Simulation summary

We ran PBE+U on Mg2Co2Nb2O9 in P-3c1, No. 165 and found that its formation energy is -2.61 eV atom⁻¹.
We ran PBEsol+U on LiCuS in F-43m, No. 216 and found that its computed energy gap is 1.61 eV. In the lab, LiCuS (phase not stated) shows an optical gap of 2.5 eV (assuming forbidden direct transition, sputtered film, optical transmission and reflection).
When InScN2 in P3m1, No. 156 is calculated with DFT-PBEsol, the atomic volume is 14.8 Å³ per atom.
We ran hybrid DFT (HSE06) on Ga2PSb in P-4m2, No. 115 and found that its computed energy gap is 0.88 eV.
We ran MACE-MPA-0 (machine-learned potential) on hexagonal diplatinum silicide (ε_biax = +1.2% in the (0001) plane) and found that its E(ε) − E(0) is 3.221 meV/atom and its average in-plane stress (tensile positive) is 2.843 GPa.
When rock-salt LaSe in Fm-3m is calculated with WC, the atomic volume is 27.3 Å³ per atom. When it is measured, the volume is 27.65 Å³/atom (diffraction).
When GaRu3C in Pm-3m, No. 221 is calculated with DFT-PBE, the B0 is 248 GPa.
We ran DFT-PBE on Cd3HgZn2Se6 in Cm, No. 8 (remark: doubtful: the gap is so narrow that the bands may be inverted) and found that its hole conductivity effective mass (directional harmonic mean) is 0.108 m₀.
When ScFe6Ge6 in P6/mmm, No. 191 (sheared by +1.5% between the [1-100] and [11-20] axes) is calculated with DFT-PBE, the near-Fermi-level density of states (DOS, window half-width ≈ 0.4 eV) is 0.793 states/eV per atom, the DOS spin polarization near EF is -21.84 %, the largest local spin magnetic moment μ_spin is 1.899 Bohr magnetons, the E(ε) − E(0) is 0.739 meV/atom and the tangential stress is 1.125 GPa. Experimentally, unstrained ScFe6Ge6 (P6/mmm) has an ordered moment of 1.52 μB (for Fe, 2 K, powder neutron diffraction).
When CaZnAsI in Pmm2 is calculated with DFT-PBE, the atomic volume is 36.4 Å³ per atom.
When hafnium zirconate in P-4m2, No. 115 (uniaxial strain ∥ [001]: +1.6%, transverse dimensions constant) is calculated with DFT-PBE, the computed minimum vertical band gap is 4.354 eV.
We ran DFT (LDA) on Cd2ZnSTe2 in Imm2 and found that its d_max from Cd to its first coordination shell is 2.735 Å.
When ZrHf2S6 in P-3m1, No. 164 is calculated with rev-vdW-DF2, the hole conductivity effective mass (directional harmonic mean) is 0.709 m₀.
We ran rSCAN on Ni3Zn3Pb2 in Pmm2, No. 25 (lattice fixed to that of Ni3Zn3Sn2) and found that its computed energy gap is 0.00 eV.
We ran PBEsol+D3(BJ) on SnSiGe2O8 in P2/m, No. 10 (sheared by +2.25% between the [001] and [010] axes) (remark: doubtful: the differences between the cells may be largely numerical noise or rounding) and found that its hole conductivity effective mass (directional harmonic mean) is 1.431 m₀.
When Y2Sc3N5 in R-3m (-3% uniaxial strain along [0001]) is calculated with DFT-PBEsol, the a is 3.297 Å, the unit-cell parameter c is 38.88 Å, the density is 5.209 g cm⁻³, the ⟨dNN⟩ is 2.286 Å, the shortest center-to-vertex distance in the N coordination polyhedron is 2.265 Å and the d_max from N to its first coordination shell is 2.358 Å.
When Ta3VO10 in Pm, No. 6 (ε_biax = +1% in the (001) plane) is calculated with SevenNet-0 (machine-learned potential), the atomic volume is 13.9 Å³ per atom.
When FeTa2O6 in P42/mnm (spins alternating (001) planes) is calculated with mBJ, the magnetic moment is 0.00 μ_B/atom.
When SnGeO4 in Cmmm, No. 65 (lattice fixed to that of TiGeO4) is calculated with hybrid DFT (HSE06), the computed minimum vertical band gap is 4.011 eV.
When Co3Pt in Pm-3m (at 20 GPa) is calculated with EAM (force field) (remark: without LO-TO splitting), the top zone-centre optical mode is 327 cm⁻¹.
When KMg2Ga in F-43m, No. 216 is calculated with PET-MAD-S 1.6 (machine-learned potential), the longitudinal sound velocity vl (polycrystalline) is 3.386 km/s, the polycrystalline transverse sound velocity is 1.229 km/s and the θD from the mean sound velocity is 140.3 K.
When Sr2TiHfO6 in I4/m is calculated with DFT-PBEsol, the atomic volume is 12.6 Å³ per atom.
When a sheet of SnPt2S2Te3Se (-1.2% uniaxial strain along a shortest lattice vector) is calculated with DFT (r2SCAN) (remark: doubtful), the hole conductivity effective mass (directional harmonic mean) is 0.632 m₀.
We ran rVV10 on PbSnCl4 in P4/nmm, No. 129 and found that its computed minimum vertical band gap is 2.236 eV.
We ran DFT-PBEsol on HgBe4Te5 in I-4, No. 82 and found that its atomic volume is 24.1 Å³ per atom.
We ran SevenNet-l3i5 (machine-learned potential) on Zn6SnO8 in Fm-3m, No. 225 and found that its B0 is 139 GPa.
When TaW3Se5Te3 in Pm (+0.75% uniaxial strain along [100]) is calculated with PBE+D3(BJ), the d_max from Te to its first coordination shell is 2.781 Å and the mean strain normal to the load axis is -0.125 %.
We ran Stillinger-Weber (force field) on Hg5STe4 in R3m and found that its B0 is 46 GPa.
When Fe2PdMn in P3m1, No. 156 ((0001)-plane biaxial strain: +2%, cell clamped out of plane) is calculated with rVV10 (remark: not the ground state; doubtful), the magnetic moment is 0.64 μ_B/atom.
When MnP-type platinum monogermanide in Pnma, No. 62 (ε_biax = -3.6% in the (001) plane) is calculated with DFT-PBEsol, the atomic volume is 15.7 Å³ per atom. Experimentally, unstrained PtGe (Pnma) has a volume of 16.14 Å³/atom (diffraction).
When Ga3AlAs3Sb in Pmm2 is calculated with rSCAN, the hole conductivity effective mass (directional harmonic mean) is 0.133 m₀.
When copper(I) gallium oxide in R3m, No. 160 is calculated with DFT-PBEsol, the lowest Γ-point phonon frequency excluding acoustic modes (imaginary reported as negative) is 67.27 cm⁻¹.